Calculated properties

## tetragonal Sr2SnBiP2 (space group P4mm, No. 99)
r2SCAN+SOC results
volume: 29.7 Å³ per atom

## TiVGe2Si2 (space group C2)
PET-OMat-S (machine-learned potential) results
volume: 14.5 Å³ per atom

## monoclinic Li2H2SeO5 (space group P21, No. 4)
MACE-MPA-0 (machine-learned potential) results
volume: 12.0 Å³ per atom
measured: volume = 11.30 Å³/atom (293 K, diffraction)

## orthorhombic NbVO5 (space group Pmc21, No. 26)
PBE results
volume: 16.1 Å³ per atom

## monoclinic Y2GeI2 (space group C2/m, No. 12)
PBE+D3(BJ) results
volume: 31.7 Å³ per atom

## RbAlHf2S4O2 (space group Cmmm)
LDA results
volume: 19.7 Å³ per atom

## tetragonal CoNi2Fe (space group P4/mmm, No. 123)
PBE results
volume: 11.1 Å³ per atom

## tetragonal ordered InSb0.5P0.5 (space group P-4m2, No. 115)
LDA results
volume: 29.1 Å³ per atom

## trigonal Zn5CdS6 (space group P31m, No. 157)
PBE results
volume: 21.1 Å³ per atom

## hexagonal Co2AsI (space group P-6m2, No. 187)
PBEsol results
volume: 16.1 Å³ per atom

## tetragonal ordered Hf0.5Zr0.5GeO4 (space group I-4, No. 82)
MACE-MPA-0 (machine-learned potential) results
volume: 10.7 Å³ per atom

## 3R-WS2
PBE+D3(BJ) results
volume: 17.4 Å³ per atom
measured: volume = 17.74 Å³/atom (diffraction)

## Sn3Ge3Si2 (space group Fmm2)
PBEsol results
volume: 26.2 Å³ per atom

## orthorhombic InI (space group Cmcm, No. 63)
PBEsol results
volume: 34.7 Å³ per atom
measured: volume = 37.20 Å³/atom (diffraction)

## tetragonal CoNiSi4 (space group P4/mmm, No. 123)
PET-OMat-S (machine-learned potential) results
volume: 12.9 Å³ per atom

## zinc blende GaAs
PBE results
volume: 23.7 Å³ per atom
measured: volume = 22.59 Å³/atom (diffraction)

## orthorhombic ordered Zr0.5Ti0.5Se2 (space group Cmmm, No. 65)
PBEsol results
volume: 23.9 Å³ per atom
measured: Zr0.5Ti0.5Se2 (P2/m): volume = 23.13 Å³/atom (diffraction)

## tetragonal AuCuIn4 (space group I422, No. 97)
r²SCAN results
volume: 20.9 Å³ per atom

## monoclinic PbSO3 (space group P21/m, No. 11)
PBEsol results
volume: 14.5 Å³ per atom
measured: volume = 14.77 Å³/atom (diffraction)

## trigonal Li2BaMgAsPO8 (space group P3, No. 143)
MACE-MPA-0 (machine-learned potential) results
volume: 12.0 Å³ per atom

## orthorhombic LiSiNO (space group Pca21, No. 29)
PET-OMat-S+D3(BJ) (machine-learned potential) results
volume: 9.7 Å³ per atom

## Hf3SnO8 (space group C2/m)
SevenNet-0 (machine-learned potential) results
volume: 12.7 Å³ per atom

## rhombohedral AgP2BiSe6 (space group R-3, No. 148)
PBE+D3(BJ) results
volume: 24.7 Å³ per atom
measured: volume = 25.30 Å³/atom (293 K, diffraction)

## monoclinic W2MoReS8 (space group Pm, No. 6)
rev-vdW-DF2 results
volume: 17.7 Å³ per atom